{"formula": "In₂AlPAs₂", "sg": "Pm", "xc": "HSE", "remark": "doubtful: it includes the strain energy of another functional's geometry", "ΔHf [eV atom⁻¹]": -0.4}
{"formula": "V4GaSi", "sg": "P4/mmm", "xc": "LDA", "DOS near EF (about ±0.2 eV) [states/eV per atom]": 0.757}
{"formula": "W₄SO₇", "sg": "R3", "xc": "PET-OMat-S (machine-learned potential)", "remark": "without LO-TO splitting", "top zone-centre optical mode [cm⁻¹]": 638}
{"formula": "MgAu2Al", "sg": "Fm-3m", "xc": "r²SCAN", "DOS near EF (about ±0.2 eV) [states/eV per atom]": 0.245, "Fermi-surface average of vF [10⁵ m/s]": 14.05}
{"formula": "ZnScBi", "sg": "P4/nmm", "xc": "MACE-MPA-0 (machine-learned potential)", "remark": "doubtful: it relaxed to a cell whose proportions differ from the given one's by over 8%", "C44 [GPa]": 22.35, "ν (Hill average)": 0.188, "polycrystalline P-wave velocity [km/s]": 2.940, "polycrystalline transverse sound velocity [km/s]": 1.822, "elastic Debye temperature θD [K]": 208.7}
{"formula": "Mg₃ZnSTeSe₂", "sg": "Amm2", "xc": "GGA-PBEsol", "calculated min. direct gap [eV]": 0.784}
{"formula": "Sc₄TiTe₃", "sg": "Pm-3m", "xc": "HSE", "calculated energy band gap [eV]": 0.0}
{"formula": "C₁₄H₁₂N₂S₄", "sg": "P-1", "case": "at 4 GPa", "xc": "rVV10", "remark": "doubtful", "calculated energy band gap [eV]": 0.7}
{"formula": "Co₂NiPd₃", "sg": "P3m1", "case": "on the lattice of Co2NiCu3", "xc": "GGA-PBEsol", "net magnetic moment μ [μB/atom]": 0.8}
{"formula": "SiO₂ (silicon dioxide)", "sg": "Cc", "xc": "DD-RSH-CAM", "calculated energy band gap [eV]": 10.9, "observed": "SiO2 (amorphous, fused silica): band gap = 9.0 eV (298 K)"}
{"formula": "Mg₂SnGe₂O₈", "sg": "C2/m", "xc": "HSE", "a-axis length [angstrom]": 10.40, "lattice constant b [angstrom]": 5.756, "length of lattice vector c [angstrom]": 5.056, "volumetric mass density [g/cm³]": 5.170, "average nearest-neighbor distance ⟨dNN⟩ [angstrom]": 1.934, "angle between the a and c axes of the conventional cell [°]": 110.8}
{"formula": "Sr4PbTe5", "sg": "I4/mmm", "xc": "TASK", "hole eff. mass (directional harmonic avg.) [mₑ]": 0.271}
{"formula": "La₂YMn₄Sn₄", "sg": "Immm", "case": "at 4 GPa", "xc": "HISS", "remark": "not the ground state", "mean atomic volume [Å^3/atom]": 24}
{"formula": "Ti3Pd13", "sg": "P-6m2", "xc": "MACE-MPA-0 (machine-learned potential)", "lowest optical phonon frequency at Γ (imaginary shown as negative) [cm⁻¹]": 56.66}
{"formula": "Hf₃NbO₈", "sg": "Cmmm", "case": "+4.5% uniaxial strain along [010]", "xc": "r²SCAN", "mean atomic volume [Å^3/atom]": 11}
{"formula": "Al₃Te₂Se₂", "sg": "C2/m", "xc": "r²SCAN+rVV10", "DOS near EF (about ±0.2 eV) [states/eV per atom]": 0.214}
{"formula": "VCrMnGe", "sg": "F-43m", "xc": "SCAN", "remark": "doubtful", "mean atomic volume [Å^3/atom]": 12}
{"formula": "B2 iron monosilicide", "case": "+0.5% biaxial strain in the (111) plane", "xc": "HSE", "mean atomic volume [Å^3/atom]": 10}
{"formula": "NpI3", "sg": "P63/m", "xc": "HSE", "remark": "not the ground state", "calculated energy band gap [eV]": 2.9}
{"formula": "TiCo", "sg": "P4/mmm", "case": "on the lattice of TiIr", "xc": "r²SCAN", "net magnetic moment μ [μB/atom]": 0.4}
{"formula": "Zr₂TiTe₆", "sg": "C2/m", "xc": "HSE06+D3(BJ)", "remark": "doubtful: it includes the strain energy of another functional's geometry", "ΔHf [eV atom⁻¹]": -0.9}
{"formula": "Li₂YAsO₄", "sg": "P2/m", "xc": "MACE-MPA-0 (machine-learned potential)", "remark": "without LO-TO splitting", "top zone-centre optical mode [cm⁻¹]": 497}
{"formula": "CuVO₃", "sg": "Im-3", "case": "-0.8% biaxial strain in the (111) plane", "xc": "r²SCAN", "a-axis length [angstrom]": 7.194, "volumetric mass density [g/cm³]": 5.798, "average nearest-neighbor distance ⟨dNN⟩ [angstrom]": 1.932, "shortest Cu–X distance (X in the first shell) [angstrom]": 1.938, "maximum distance from Cu to its first-shell neighbors [angstrom]": 2.562, "ε⊥ (normal to the (111) plane) [%]": 0.809, "observed": "unstrained CuVO3 (Im-3): a = 7.248 Å (polycrystal)"}
{"formula": "Nb₃PbO₆", "sg": "P6₃22", "xc": "HSE", "calculated energy band gap [eV]": 0.0}
{"formula": "Ca₅Ir₃S₁₂", "sg": "P-62m", "case": "+1.6% uniaxial strain along [1-100]", "xc": "r²SCAN+D3(BJ)-ATM", "DOS near EF (about ±0.4 eV) [states/eV per atom]": 0.626, "energy difference ΔE with respect to the unstrained lattice [meV per atom]": 0.535, "uniaxial stress σ (positive in tension) [GPa]": 0.474}
{"formula": "C₂₆H₁₂Cl₄GaTe₁₄", "sg": "P2₁/m", "xc": "r²SCAN+D3(BJ)", "remark": "doubtful: the average over energy may be far from the value at the Fermi level itself, and can even change the other way", "DOS near EF (about ±0.4 eV) [states/eV per atom]": 0.060}
{"formula": "Fe₂Ni₅Pd₅", "sg": "Pmmm", "case": "Pmmm order with 67% unlike pairs", "xc": "r²SCAN", "DOS near EF (about ±0.4 eV) [states/eV per atom]": 0.777, "spin polarisation in the vicinity of the Fermi level [%]": -64.73, "maximum atom-resolved spin moment [μ_B]": 3.396}
{"formula": "BaSrZr₂O₆", "sg": "Imm2", "case": "+1% uniaxial strain along [100]", "xc": "PBE0@PBE", "calculated min. direct gap [eV]": 6.102}
{"formula": "Ca₂TiO₄", "sg": "P4₁22", "xc": "HSE", "a-axis length [angstrom]": 6.565, "length of lattice vector c [angstrom]": 8.802, "volumetric mass density [g/cm³]": 3.362, "average nearest-neighbor distance ⟨dNN⟩ [angstrom]": 2.036, "shortest Ca–X distance (X in the first shell) [angstrom]": 2.228, "maximum distance from Ca to its first-shell neighbors [angstrom]": 2.364}
{"formula": "Rh₅Pt", "sg": "P-62m", "case": "on the lattice of Pd5Pt", "xc": "PET-OMat-S (machine-learned potential)", "arithmetic mean of the Voigt and Reuss shear moduli [GPa]": 59.28, "Young's modulus (Voigt–Reuss–Hill average) [GPa]": 158.0, "C11 [GPa]": 278.1, "C12 [GPa]": 83.67, "C13 [GPa]": 107.2, "C33 [GPa]": 266.3}
{"formula": "orthorhombic tungstic oxide", "sg": "Pbcn", "case": "-3% biaxial strain in the (001) plane", "xc": "HSEsol", "remark": "doubtful", "hole eff. mass (directional harmonic avg.) [mₑ]": 1.660}
{"formula": "PuRuB4", "sg": "Cmmm", "xc": "r²SCAN", "remark": "not the ground state", "net magnetic moment μ [μB/atom]": 0.8}